DFT results

Crystal & Space group & System & Theory & Remark & Average electron effective mass [m0] & experimental value \\
\hline
CdHfBr6 & R3 & - & PBE+D3(BJ) & - & 0.97 & - \\
LaSb3O8 & Cm & - & TPSS & - & 1.40 & - \\
CdInGaTe4 & P222 & - & PBEsol & - & 0.10 & - \\
TiSi2O6 & C2 & - & PBE & doubtful & 5.29 & - \\
MgS & P6_3mc & - & r2SCAN & - & 0.28 & - \\
H4MgO2BrCl & Cm & - & MS2 & - & 0.41 & - \\
SnPtS2Se2 & C2/m & - & LDA & doubtful: the gap is so narrow that the bands may be inverted & 0.42 & - \\
LaBiAl2O6 & I-42m & - & WC & - & 0.30 & - \\
HgMgSe2 & P3m1 & - & PBE & - & 0.05 & - \\
corundum-type Ga2O3 & - & (0001) in-plane biaxial strain of +1.6% & r2SCAN+D3(BJ) & - & 0.24 & Ga2O3 (alpha (corundum, rhombohedral), R-3c): electron mass = 0.297 m_e (film, in the basal plane, infrared ellipsometry) \\
MgO & Fm-3m & +0.75% uniaxial strain along [110] & PBE+D3(BJ) & - & 0.35 & - \\
Sr2ZrTiO6 & P4/mmm & - & PBE & doubtful & 0.70 & - \\
LaYAl2O6 & Imm2 & - & WC & - & 0.77 & - \\
SnS2 & I-42d & [001], [110] shear strain component = +1.2% & LDA & - & 0.21 & - \\
MgPb2SSe2 & P-3m1 & - & PBEsol & doubtful & 0.24 & - \\
H2SnWO6 & R-3 & - & PBEsol & - & 0.90 & - \\
Si5GeN8 & Cc & +4.5% shear strain between [001] and [010] & GFN1-xTB (tight binding) & - & 1.17 & - \\
TaSbO5 & I4mm & external pressure of 5 GPa & LAK & - & 0.88 & - \\
HfSiO4 & I41md & - & PBEsol & doubtful: the result may have an error that comes from the set-up or the analysis & 0.69 & - \\
GeTeO4 & Cmmm & - & TPSS & - & 0.84 & - \\
HfWO5 & Pmc21 & - & LDA & - & 1.56 & - \\
BiOBr & Pnma & +0.75% biaxial strain in the (001) plane & PBEsol & - & 0.59 & - \\
KLaSn2O6 & Pmm2 & - & PBEsol & - & 0.19 & - \\
In3GaAl2P6 & P3m1 & [11-20], [0001] shear strain component = +3.38% & PBEsol & - & 0.13 & - \\
CaPbZr2O6 & Pmm2 & - & PBEsol & doubtful & 0.87 & - \\
TiO2 & Fm-3m & at the lattice parameters of ZrO2 & PBEsol & - & 0.89 & unstrained TiO2 (anatase, I41/amd): electron mass = 1 m_e (approximate) \\
WMoS4 & R3m & +3% axial strain in the [1-100] direction & GFN1-xTB (tight binding) & - & 0.82 & - \\
Li2CdMn3O8 & R-3m & - & PBE & doubtful & 1.70 & - \\
W2SSe3 & C2/m & - & SCAN & doubtful & 0.50 & - \\
CsAuAgCl3 & Ama2 & - & r2SCAN & - & 0.95 & - \\
MgZnAl4O8 & F-43m & - & SCAN & - & 0.37 & - \\
La2ScTaO7 & Cmmm & - & SCAN & - & 1.77 & - \\